First-principles data

1. MgHgZnTe3 (space group P3m1), -4.5% biaxial strain in the (0001) plane: PBE0@PBE theoretical minimum direct band gap 1.681 eV
2. monoclinic Ge2SSe (space group P2_1/m): rev-vdW-DF2 theoretical minimum direct band gap 1.074 eV; vs experiment: Ge2SSe (alloy, Pnma): smallest direct gap 1.38 eV (polarised absorption and photoreflectance)
3. tetragonal LaTaO4 (lanthanum tantalum oxide) (space group I-4m2), +1% uniaxial deformation along [110]: HSE06@PBE theoretical minimum direct band gap 4.766 eV
4. trigonal ZnSe (zinc selenide) (space group P3m1), lattice fixed to that of ZnS: PBE+D3 theoretical minimum direct band gap 1.938 eV; vs experiment: unstrained ZnSe (F-43m): band gap 2.7 eV (bulk)